wurtzite HgSe in P63mc by r2SCAN+rVV10 => shear modulus (Hill average) 12.15 GPa, Young's modulus (Hill average) 33.84 GPa, elastic constant C11 69.36 GPa, elastic constant C12 47.58 GPa, elastic constant C13 39.08 GPa, elastic constant C33 82.14 GPa; vs experimental value: HgSe (F-43m): shear modulus = 14.8 GPa (isotropic average of measured elastic constants)
Pb7Se6Te in C2/m by DFT (r2SCAN) => calculated band gap 0.60 eV
aluminium monoselenide (AlSe) in C2/m by rev-vdW-DF2 => lowest optical phonon at the zone centre (negative if imaginary) 112.2 cm⁻¹
AuCu2Sn3 in P-3m1 by DFT-PBEsol => volume 19.6 Å³ per atom
Li2SrTa2Se7 in I4/mmm by DFT-PBE => density 5.907 g/cm³, mean distance to the nearest neighbour 2.626 Å, lattice constant a 5.157 Å, lattice constant c 21.49 Å, mean distance from the Se site to its first shell of neighbours 2.581 Å
zinc silicon nitride (ZnSiN2) in R3m by r2SCAN+rVV10 => hole mass (harmonic mean over directions) 0.655 m_e
AlB2N3 in Imm2, +0.75% shear strain between [010] and [001] by GW (G0W0 from PBEsol) => calculated smallest direct gap 4.827 eV
trigonal Se in P3221, -2.25% uniaxial strain along [11-20] by MACE-MPA-0+D3(BJ) (machine-learned potential) (remark: doubtful: it relaxed to a cell whose proportions differ from the given one's by over 8%) => lowest optical phonon at the zone centre (negative if imaginary) 84.90 cm⁻¹